Q: What does GFN1-xTB (tight binding) give for simple cubic elemental tin (at 2 GPa)?
A: The V/N is 24 Å³ per atom.
When Sn (I41/amd) at ambient pressure is measured, the volume is 27.05 Å³/atom (diffraction).

Q: What does DFT (PBEsol) give for NbN (Fm-3m)?
A: The compression modulus is 333 GPa.
In the lab, it shows a bulk modulus of 319 GPa (on a polycrystal).

Task: estimate the DFT (PBEsol) result for orthorhombic BaPO2I (Cmcm).
Answer: E_form -1.9 eV per atom

Task: estimate the DFT (PBEsol) result for monoclinic NbTaLaYO8 (P2).
Answer: direction-averaged hole mass mh (harmonic mean) 2.067 m_e

Task: estimate the PET-OMAD-S (machine-learned potential) result for cubic ZnTeO4 (F-43m).
Answer: lowest zone-center optical phonon frequency (negative if imaginary) -126.5 1/cm

Q: What does DFT (r2SCAN) give for monoclinic Zn3CdMg2O6 (Cm) (-2.25% uniaxial strain along [001])?
A: The CBM effective mass is 0.25 m_e.

Q: What does DFT (PBE) give for hexagonal Fe2Ti3Si3 (P63/mcm)?
A: The E_form is -0.7 eV per atom.

Q: What does DFT (PBEsol) give for tetragonal ordered Cd0.2Hg0.8S (I-4m2)?
A: The E_form is -0.3 eV per atom.

Q: What does hybrid DFT (HSE06) give for trigonal HgCdSeTe (P3m1) (-0.5% uniaxial strain along [0001])?
A: The calculated Eg is 0.3 eV.

Task: estimate the DFT (PBE) result for orthorhombic LiC (Immm) (-2% biaxial strain in the (001) plane) (remark: doubtful).
Answer: direction-averaged hole mass mh (harmonic mean) 1.751 m_e

Q: What does DFT (PBEsol) give for cubic perovskite NaGeI3?
A: The V/N is 38 Å³ per atom.

Q: What does DFT (r2SCAN) give for tetragonal ordered InP0.5As0.5 (P-4m2)?
A: The lowest zone-center optical phonon frequency (negative if imaginary) is 65.54 1/cm.

Task: estimate the GFN1-xTB (tight binding) result for monoclinic WNbS4 (Cm).
Answer: DOS within ~0.2 eV of EF 0.721 states/eV per atom

Task: estimate the DFT (PBEsol) result for orthorhombic lead zirconate titanate 50/50 (Pmm2) (+1% biaxial strain in the (001) plane).
Answer: V/N 14 Å³ per atom

Q: What does rev-vdW-DF2 give for VSnSe2S2 (P3m1)?
A: The magnetic moment is 0.2 μ_B/atom.

Q: What does PBE0 give for tetragonal ordered Ge0.2Si0.8C (I-4m2) (on the lattice of SnSi4C5)?
A: The calculated smallest direct gap is 3.199 eV.

Task: estimate the PBE+D3(BJ) result for BaI2 (P-62m) (remark: without LO-TO splitting).
Answer: highest Γ-point phonon frequency 110 1/cm

Q: What does SCAN give for trigonal AlGa2N3 (P3m1) (P3m1 order with 33% unlike pairs) (remark: doubtful: it includes the strain energy of another functional's geometry)?
A: The E_form is -0.9 eV per atom.

Q: What does DFT (r2SCAN) give for a two-dimensional (2D) nanosheet of MoWS2Te2 (+2.4% biaxial strain in its plane)?
A: The CBM depth below vacuum is 4.2 eV.

Q: What does DFT (PBE) give for cubic elemental manganese (Im-3m) (at 9 GPa)?
A: The DOS within ~0.2 eV of EF is 1.977 states/eV per atom, the mean Fermi velocity ⟨vF⟩ is 2.836 10⁵ m/s, the spin polarisation near the Fermi level is 42.86 % and the highest spin moment of any atom is 0.711 μB.
Experimentally, Mn (I-43m) at ambient pressure has an ordered moment of 0.2 μB (for Mn).

Q: What does DFT-LDA give for Ni5Zn2Al3 (P4/mmm)?
A: The V/N is 11 Å³ per atom.

Q: What does MACE-MPA-0 (machine-learned potential) give for tetragonal Al4CuRh (P4/mmm)?
A: The E_form is -0.4 eV per atom.

Q: What does DFT (PBEsol) give for a two-dimensional (2D) nanosheet of ZrSeTe?
A: The DOS within ~0.2 eV of EF is 0.278 states/eV per atom and the average two-dimensional elastic modulus E2D is 47.22 N/m.

Task: estimate the rVV10 result for 2H-tungsten(IV) telluride (+0.75% uniaxial strain along [1-100]).
Answer: V/N 27 Å³ per atom

Task: estimate the DFT (PBE) result for tetragonal GaLaCaO4 (I4mm).
Answer: E_form -2.7 eV per atom

Task: estimate the MACE-MPA-0+D3(BJ) (machine-learned potential) result for BiAsSTe2 (R3m) (on the lattice of BiSbSTe2) (remark: without LO-TO splitting).
Answer: highest Γ-point phonon frequency 239 1/cm

Q: What does DFT (PBEsol) give for monoclinic In3ScB2N6 (Cm)?
A: The V/N is 12 Å³ per atom.

Task: estimate the DFT (PBEsol) result for Cd4HgS5 (P3m1).
Answer: lattice parameter a 4.138 Å, length of lattice vector c 33.66 Å, calculated density 5.392 g/cm³ and average nearest-neighbour interatomic distance 2.529 Å
When Cd4HgS5 (phase not stated) is measured, the density is 5.492 g/cm³ (orthorhombic, X-ray density from lattice parameters).

Task: estimate the PBE+D3(BJ) result for zincblende zinc monosulfide (+0.5% uniaxial strain along [110]).
Answer: E_strained − E_unstrained 0.127 meV atom⁻¹ and uniaxial stress (tension positive) 0.456 GPa

Task: estimate the DFT-LDA result for trigonal MoW3Se5Te3 (P3m1) (remark: doubtful: it includes the strain energy of another functional's geometry).
Answer: E_form -0.4 eV per atom

Q: What does HSE06@PBE give for tetragonal Zr2SrCaO6 (P4/mmm)?
A: The calculated Eg is 5.3 eV.

Task: estimate the r2SCAN+rVV10 result for Pt4GeSi3 (Pm) (remark: doubtful: it includes the strain energy of another functional's geometry).
Answer: E_form -0.6 eV per atom